Calculated properties

Compound & System & Functional & V/N [A^3/atom] & observed \\
\hline
pyrochlore-type In2Si2O7 & -1% biaxial strain in the (001) plane & DFT-PBEsol & 9.5 & unstrained In2Si2O7 (C2/m): volume = 11.89 Å³/atom (300 K, diffraction) \\